With PBE, we obtain for orthorhombic Al1 In1 N2 in Pmn2_1 (P = 4.5 GPa) a cell parameter a of 3.291 Å, a b-axis length of 5.857 Å, a lattice constant c of 5.277 Å, a D_calc of 5.544 g/cm3, an average nearest-neighbor distance ⟨dNN⟩ of 1.945 Å and a distance from indium to the closest atom in its first coordination shell of 2.123 Å.
With PBE, we obtain for orthorhombic strontium iodide in Pnma a cell parameter a of 12.57 Å, a b-axis length of 5.040 Å, a lattice constant c of 8.514 Å, a D_calc of 4.204 g/cm3, an average nearest-neighbor distance ⟨dNN⟩ of 3.357 Å and a distance from strontium to the closest atom in its first coordination shell of 3.332 Å. Experiment gives it a = 12.328, b = 4.92, c = 8.384 Å (diffraction, on the paper's own axes). Experiment gives SrI2 (Pbca) a density of 4549 kg/m³ (298 K).
With PBEsol, we obtain for orthorhombic Au1 Rb1 Se1 in Cmcm ((001) in-plane biaxial strain of +1.5%) a cell parameter a of 6.863 Å, a b-axis length of 8.484 Å, a lattice constant c of 6.704 Å, a D_calc of 6.150 g/cm3, an average nearest-neighbor distance ⟨dNN⟩ of 2.776 Å and a distance from rubidium to the closest atom in its first coordination shell of 3.480 Å. Experimentally, Au1 Rb1 Se1 (Cmcm) has a = 6.782, b = 8.332, c = 6.744 Å (diffraction, on the paper's own axes).
With PBEsol, we obtain for triclinic Al1 Ga1 In1 Sb3 in P1 (Cm ordering) a cell parameter a of 4.433 Å, a b-axis length of 8.850 Å, a lattice constant c of 9.914 Å, a D_calc of 5.192 g/cm3 and an average nearest-neighbor distance ⟨dNN⟩ of 2.689 Å.
With rev-vdW-DF2, we obtain for monoclinic Al2 B3 N4 P1 in Cm (P = 4.5 GPa) a cell parameter a of 21.72 Å, a b-axis length of 2.870 Å, a lattice constant c of 3.359 Å, a D_calc of 2.750 g/cm3 and an average nearest-neighbor distance ⟨dNN⟩ of 1.539 Å.
Calculations on trigonal Co5 Ir5 Ru2 in P3m1 ((0001) in-plane biaxial strain of -1.5%) with PBEsol yield a cell parameter a of 2.617 Å, a lattice constant c of 24.97 Å, a D_calc of 16.34 g/cm3, an average nearest-neighbor distance ⟨dNN⟩ of 2.524 Å, a distance from iridium to the closest atom in its first coordination shell of 2.554 Å and a maximum first-shell bond length around iridium of 2.726 Å.
Calculations on tetragonal niobium phosphide in I4_1md ((110) in-plane biaxial strain of -0.75%) with PBEsol yield a cell parameter a of 3.311 Å, a lattice constant c of 11.22 Å, a D_calc of 6.694 g/cm3, an average nearest-neighbor distance ⟨dNN⟩ of 2.504 Å, a distance from phosphorus to the closest atom in its first coordination shell of 2.504 Å and a maximum first-shell bond length around phosphorus of 2.528 Å. Measurements on unstrained NbP (tetragonal, I41md) find a density of 6.5 g/cm³ (298 K). Measurements on unstrained NbP (β, I41md) find a = 3.34, c = 11.408 Å.
Calculations on orthorhombic Co8 Cu1 Nb1 Ti2 in Pmm2 ((001) in-plane biaxial strain of +2%) with r²SCAN yield a cell parameter a of 4.719 Å, a b-axis length of 4.725 Å, a lattice constant c of 6.447 Å, a D_calc of 8.359 g/cm3, an average nearest-neighbor distance ⟨dNN⟩ of 2.415 Å and a distance from cobalt to the closest atom in its first coordination shell of 2.302 Å.
With PBE, we obtain for orthorhombic Ag5 In1 Sn2 in Pmm2 (P = 1 GPa) a cell parameter a of 4.859 Å, a b-axis length of 6.322 Å, a lattice constant c of 5.281 Å, a D_calc of 9.127 g/cm3, an average nearest-neighbor distance ⟨dNN⟩ of 2.982 Å and a distance from indium to the closest atom in its first coordination shell of 2.981 Å.
Calculations on WMoO6 in P21/m (-1.6% uniaxial strain along [010]) with rev-vdW-DF2 yield a cell parameter a of 3.856 Å, a b-axis length of 3.678 Å, a lattice constant c of 14.39 Å, a D_calc of 6.112 g/cm3, an average nearest-neighbor distance ⟨dNN⟩ of 1.782 Å and a distance from tungsten to the closest atom in its first coordination shell of 1.708 Å.
Calculations on cubic Mn1 Sc2 Se4 in Fd-3m with PBE yield a cell parameter a of 11.14 Å, a D_calc of 4.430 g/cm3 and an average nearest-neighbor distance ⟨dNN⟩ of 2.581 Å. In the lab, it shows a = 11.11 Å (spinel).
With PBEsol, we obtain for tetragonal S5 Ta1 V1 in I4mm (P = 3 GPa) a cell parameter a of 6.237 Å, a lattice constant c of 10.53 Å, a D_calc of 3.180 g/cm3, an average nearest-neighbor distance ⟨dNN⟩ of 2.175 Å, a distance from vanadium to the closest atom in its first coordination shell of 2.112 Å and a maximum first-shell bond length around vanadium of 2.197 Å.
Calculations on monoclinic Ga3 In1 N6 Sc2 in Pm ((010) in-plane biaxial strain of +0.75%) with PBEsol yield a cell parameter a of 5.405 Å, a b-axis length of 3.100 Å, a lattice constant c of 7.648 Å, a D_calc of 6.452 g/cm3, an average nearest-neighbor distance ⟨dNN⟩ of 2.146 Å and a distance from scandium to the closest atom in its first coordination shell of 2.186 Å.
With PBE, we obtain for monoclinic Bi2 Na2 S3 Te1 in Cm (uniaxial strain ∥ [100]: +0.8%) a cell parameter a of 14.39 Å, a b-axis length of 4.167 Å, a lattice constant c of 7.247 Å, a D_calc of 5.328 g/cm3, an average nearest-neighbor distance ⟨dNN⟩ of 2.870 Å and a distance from sulfur to the closest atom in its first coordination shell of 2.803 Å.
With PBEsol, we obtain for monoclinic N1 Nb1 Ta1 in Cm a cell parameter a of 5.261 Å, a b-axis length of 9.114 Å, a lattice constant c of 4.935 Å, a D_calc of 12.12 g/cm3, an average nearest-neighbor distance ⟨dNN⟩ of 2.140 Å and a lattice angle β of the conventional cell of 90.01 °.
With rev-vdW-DF2, we obtain for monoclinic Cd1 O4 Sn3 in C2/m ((001) in-plane biaxial strain of +1.2%) a cell parameter a of 4.956 Å, a b-axis length of 4.688 Å, a lattice constant c of 23.09 Å, a D_calc of 6.603 g/cm3, an average nearest-neighbor distance ⟨dNN⟩ of 2.201 Å and a distance from tin to the closest atom in its first coordination shell of 2.156 Å.